Computed values

According to AM05, LiCs₃Br₄ in Pm3̄m, no. 221 has a volume of 44 Å³ per atom.
At the DFT (LDA) level, skippenite (Bi₂Se₂Te) in R3̄m, no. 166 (+1.5% biaxial strain in the (0001) plane, other dimensions held) shows an energy relative to the unstrained cell of 4.371 meV/atom and a mean in-plane stress, positive in tension of 1.619 GPa.
At the MACE-MPA-0 (machine-learned potential) level, FeMn₂Ge in F4̄3m, no. 216 shows a longitudinal speed of sound in a polycrystal of 5.264 km/s, a transverse speed of sound in a polycrystal of 2.903 km/s and an elastic Debye temperature of 422.6 K.
At the DFT-r2SCAN level, Sb₂CrO₂Te₃ in I4/mmm, no. 139 shows a net moment of 0.4 μB per atom.
At the rVV10 level, γ-InSe in R3m (-1% uniaxial strain along [1-100]) shows a lowest optical phonon at the zone centre (negative if imaginary) of 37.41 cm⁻¹.
At the DFT-PBEsol level, KRb₂TeH in P4/mmm, no. 123 (+1% uniaxial strain along [100]) shows a lowest optical phonon at the zone centre (negative if imaginary) of 39.46 cm⁻¹, a mean electronic relative permittivity of 4.012 and a long-wavelength refractive index (mean over directions) of 2.003.
According to DFT-PBEsol, Ru₂HfSi₂ in I4/mmm, no. 139 (on the lattice of HfNi2Si2) has a resistivity from phonons at 300 K (in the basal plane) of 17.51 μΩ cm, a resistivity from phonons at 300 K (along c) of 11.63 μΩ cm, an electron-phonon coupling constant λ of 0.525 and an electrons' mean free path at 300 K of 5.562 nm.
According to LDA (VWN), Cu₂YLaO₆ in R32, no. 155 (remark: doubtful: it includes the strain energy of another functional's geometry) has an energy of mixing from LaCuO3 and YCuO3 in the R-3c structure of 12.12 meV/atom.
When unstrained Sb (R-3m) is measured, the highest zone-centre phonon is 155.8 cm⁻¹ (single crystal, 7 K, femtosecond pump-probe reflectivity). At the DFT-r2SCAN level, gray antimony (Sb) (+3% biaxial strain in the (10-10) plane) (remark: without LO-TO splitting) shows a top optical phonon of 161 cm⁻¹.
At the DFT (LDA) level, W₅V₃ in P4/mmm, no. 123 shows a density of states within about 0.2 eV of the Fermi level of 0.531 states/eV per atom.
At the DFT-PBEsol level, Al₂In₄PSb₅ in P3m1, no. 156 shows an energy of formation of -0.1 eV per atom.
At the DFT (LDA) level, F in I4/m, no. 87 shows a lowest optical phonon at the zone centre (negative if imaginary) of -98.98 cm⁻¹.